Li2RaSiS4 in I-42m by PET-MAD-S 1.6 (machine-learned potential) -> volume 23.4 A^3/atom
Ir5Pt in Cmmm by DFT (PBEsol) -> lowest optical-branch frequency at the BZ center (negative for an imaginary mode) 114.9 cm-1
15R-ZnS, under biaxial strain of +1.5% in the (0001) plane by DFT (LDA) -> volume 19.1 A^3/atom [experiment: unstrained ZnS (15-layer polytype, R3m): volume 19.85 Å³/atom (diffraction)]
nickel aluminum phosphide NiAlP in F-43m by DFT (LDA) -> C44 78.94 GPa, Poisson's ratio from the Hill-averaged bulk and shear moduli 0.352, longitudinal wave velocity of the polycrystalline aggregate 6.770 km s⁻¹, vt (polycrystal) 3.238 km s⁻¹, Debye temperature (elastic) 462.1 K
indium sulfide InS in Pnnm, under biaxial strain of +1% in the (100) plane by DFT (r2SCAN) -> total energy per atom referenced to zero strain 0.941 meV atom⁻¹, ⟨σ∥⟩ (tension positive) 0.587 GPa
Ba3S2Te in P-3m1 by DFT (r2SCAN) -> electron effective mass m* 0.43 m₀
PbGe3Si6 in Imm2 by DFT (PBEsol) -> compression modulus 75 GPa
gallium aluminum phosphide Ga2Al5P7 in Imm2 by AM05 (remark: doubtful: it includes the strain energy of another functional's geometry) -> heat of formation -0.50 eV atom⁻¹
Pb4SnSe2Te3 in R3m, (0001) plane strained biaxially by -4.5%, remaining dimensions unchanged by DFT (r2SCAN) -> total energy per atom referenced to zero strain 46.01 meV atom⁻¹, ⟨σ∥⟩ (tension positive) -5.564 GPa
Sn5Si2C in P3m1 by r2SCAN+SOC -> calculated VBM–CBM gap 0.00 eV
MgCu2GeTe4 in I-42m by MS2 -> calculated VBM–CBM gap 0.36 eV
L10 AgPd, 1/1 SL by r2SCAN+rVV10 -> N(E) within ~0.4 eV of EF 0.477 states/eV per atom, ħω_p (directional average) 6.994 eV, in-plane Drude plasma frequency 7.192 eV, ωp ∥ c 6.579 eV, orientation-averaged ρλ product 9.531 10⁻¹⁶ Ω m², in-plane ρλ product 8.587 10⁻¹⁶ Ω m²